{"compound": "K4FeCrO8", "space_group": "No. 31", "method": "r2SCAN+U", "heat of formation [eV/atom]": -1.75}
{"compound": "Li2SrSnS4", "space_group": "No. 121", "expt.": "optical gap 3.1 eV (at an unstated temperature, from the absorption edge)", "method": "HSE06", "theoretical bandgap energy [eV]": 3.65}
{"compound": "NdGaO3", "space_group": "Pnma", "expt.": "shear modulus 92.4 GPa (77 K, ultrasonic elastic constants)", "method": "r2SCAN", "G-modulus [GPa]": 90, "E-modulus [GPa]": 232}
{"compound": "NV in diamond (charge state −1, cap: 2 × Ge, strain: (+1, +1, 0)%, ¹³C abundance: 0.57%)", "method": "r2SCAN hyperfine tensors", "number of nuclear memories per center": 0.240}
{"compound": "1T-stannic selenide", "expt.": "density 6.01 g/cm³ (trigonal)", "method": "optB86b-vdW", "density ρ [g/cm3]": 5.84, "signed distance to the hull of all other phases (positive above) [meV/atom]": -19}
{"compound": "AlWO4F", "space_group": "No. 15", "method": "r2SCAN", "average volume per atom [Å³ per atom]": 13.4}
{"compound": "H2N–Si(μ-NH)Si–Br surface dimer (strain ε = +1.5%)", "method": "PBE", "steric and strain contribution to the energy [eV per dimer]": 0.27, "ionisation energy [eV]": 4.63}
{"compound": "ruthenium (0001) with an overlayer of copper (strain −1%, temperature 145 °C, pressure 10 Pa)", "method": "VASP (RPBE)", "remark": "counted from water less hydrogen", "ΔE_O [eV]": 0.81}
{"compound": "BaIr2Ge2", "space_group": "No. 139", "method": "r2SCAN", "average volume per atom [Å³ per atom]": 21.4}
{"compound": "LiMoN2", "space_group": "No. 160", "method": "r2SCAN+rVV10", "remark": "the magnetic order is undecided", "largest site-resolved magnetic moment [μB]": 0.11, "μ_0M_s [T]": 0.09, "magnitude of the spin polarization at the Fermi level [%]": 30, "E(lowest non-FM order) − E(FM) [meV per magnetic atom]": 1}
{"compound": "NaGaBr4 (sodium tetrabromogallate)", "space_group": "No. 19", "method": "r2SCAN+rVV10", "magnetic moment [μ_B/atom]": 0.00}
{"compound": "Ge in the Si(001) surface at a strain of +3.5% and H chemical potential Δμ = −0.6 eV", "method": "VASP (PBE)", "surface free energy [J m⁻²]": 0.854, "mean surface stress ⟨f⟩ [N/m]": 0.273, "separation from the nearest phase boundary [eV]": 0.36, "energy change upon segregation ΔE_seg [eV]": -0.0369}